Within DFT-PBEsol, ScB₃As₄ [P4̄m2] is found to have a calculated band gap of 0.00 eV. In the lab, unstrained TiTe2 (P-3m1) shows a band gap of 0 eV (metallic, no gap). titanium ditelluride [P6₃mc] (+1.5% (0001) biaxial strain) was studied in HSE06+D3(BJ), where its calculated band gap equals 0.00 eV. FrK₄Br₅ [Immm] (uniaxial ε_[010] = +3.6%, ε⊥ = 0) was studied in HSEsol, where its calculated band gap equals 5.11 eV. Within B3PW91, MgZn₄S₅ [I4̄] (lattice parameters set to MgZn₄Se₅ values) is found to have a calculated band gap of 3.15 eV. SrCaAgAs [F4̄3m] was studied in r²SCAN0 (remark: doubtful: the step to a band edge, which was taken from another method's bands, may not hold here), where its calculated band gap equals 0.74 eV. Within HISS, SrZn₂Si₂N [Fmmm] is found to have a calculated band gap of 0.00 eV. Within hybrid DFT (HSE06), IrPdGe₄ [P4/mmm] (lattice parameters set to IrNiGe₄ values) is found to have a calculated band gap of 0.00 eV. Within hybrid DFT (HSE06), InB₄PSb₄ [I4̄] is found to have a calculated band gap of 1.28 eV.